Computed values

crystal, space group, case, measured, method, remark, mean atomic volume [Å³/atom]
AgPtAu6, "I4/mmm, #139", biaxially strained by +1.5% in the (110) plane, -, EAM (force field), -, 16.8
CaYPd4Si2P2, "P4mm, #99", +2% uniaxial strain parallel to [110], -, PBEsol, -, 16.5
TaTiIr6, "P-6m2, #187", -, -, MACE-MPA-0 (machine-learned potential), -, 14.8
vacancy-ordered double perovskite Cs2TeBr6, "Fm-3m, #225", -, volume = 35.85 Å³/atom (diffraction), r2SCAN, -, 37.6
C6H10Br2N2Pt, "P21/c, #14", -, "volume = 12.18 Å³/atom (190 K, diffraction)", r2SCAN+D3(BJ), -, 11.6
C15H10O2, P-1, at 0.5 GPa, "C15H10O2 (P-1) at ambient pressure: volume = 9.78 Å³/atom (296 K, diffraction)", rVV10, doubtful: the cell isn't fully relaxed, 9.0
Ca2CuWO6, "C2/m, #12", -, -, r2SCAN, -, 11.9
SrCaNi2Al6, Amm2, -, -, PBEsol, -, 18.7